Computed values

1. K2Ag2ZrS4 [C222]: PBEsol atomic volume 25.4 A^3/atom
2. Ba2InGa3O8 [R-3m, #166]: r2SCAN atomic volume 14.0 A^3/atom
3. Fe4CoAl [P4/mmm, #123]: PBEsol atomic volume 11.1 A^3/atom
4. La2CoPtGe4 [Amm2, #38]: r2SCAN atomic volume 20.2 A^3/atom
5. CsRbPtC2 [P3m1, #156]: MACE-MPA-0 (machine-learned potential) atomic volume 27.6 A^3/atom
6. MnRu2Sn [Fm-3m, #225]: r2SCAN+rVV10 (remark: not the ground state) atomic volume 14.8 A^3/atom
7. W3B2 [P4/mbm, #127]: PET-MAD-S 1.6 (machine-learned potential) atomic volume 11.5 A^3/atom
8. TaSi2C3 [P3m1, #156]: PET-OMat-S (machine-learned potential) atomic volume 11.1 A^3/atom
9. HfZrGe2 [Pmc21]: r2SCAN atomic volume 18.5 A^3/atom
10. Sn5S6 [C2/m]: MACE-MPA-0 (machine-learned potential) atomic volume 27.2 A^3/atom
11. calcium iridate [R-3, #148]: r2SCAN atomic volume 12.6 A^3/atom; vs experimental value: CaIrO3 (Cmcm): volume 11.34 Å³/atom (diffraction)
12. EuIrPt [Imma, #74]: r2SCAN atomic volume 18.8 A^3/atom
13. FeCoPt2 [Pmmm, #47]: PBEsol atomic volume 13.2 A^3/atom
14. CsNaCuP [P21/m, #11]: WC atomic volume 27.2 A^3/atom
15. scandium tantalate [Cmmm, #65]: MS-PBEl atomic volume 12.2 A^3/atom
16. Ca4Zn2Cd2AsP3 [Pm, #6]: MACE-MPA-0 (machine-learned potential) atomic volume 23.7 A^3/atom
17. RbCo2Se2 [I4/mmm, #139]: PET-OMat-S (machine-learned potential) atomic volume 21.2 A^3/atom
18. barium gallate [P6322, #182]: PBEsol atomic volume 15.7 A^3/atom
19. Zr4CN3 [P-3m1, #164]: r2SCAN+D3(BJ)-ATM atomic volume 12.2 A^3/atom
20. gadolinium disulfide [P21/c, #14]: r2SCAN atomic volume 20.7 A^3/atom
21. BaSrPd2P2 [P-3m1]: r2SCAN atomic volume 23.2 A^3/atom
22. Mg4AsSe2I [I-4, #82]: HSE06 atomic volume 28.7 A^3/atom
23. TiNb5Rh4Cu4Al2 [Fmm2, #42]: PBEsol atomic volume 14.7 A^3/atom
24. ZrTiAg8 [C2/m]: HSE06 atomic volume 17.8 A^3/atom
25. Ta2Cr3Mn [Cmmm]: PBEsol atomic volume 13.2 A^3/atom
26. In5GaP6 [C2, #5]: r2SCAN atomic volume 24.8 A^3/atom
27. La4In2O [I4/mmm]: PBEsol atomic volume 28.7 A^3/atom
28. alpha-osmium tetraphosphide: MACE-MPA-0 (machine-learned potential) atomic volume 15.3 A^3/atom
29. CoMg4Zn4 [P-6, #174]: PBEsol atomic volume 16.3 A^3/atom
30. CoCuAl3 [R3m, #160]: PBEsol atomic volume 13.6 A^3/atom
31. NiCuSb2 [P-3m1, #164]: r2SCAN atomic volume 18.3 A^3/atom; vs experimental value: volume 18.26 Å³/atom (diffraction)
32. Fe5Co3NiPd [Cm, #8]: EAM (force field) atomic volume 11.8 A^3/atom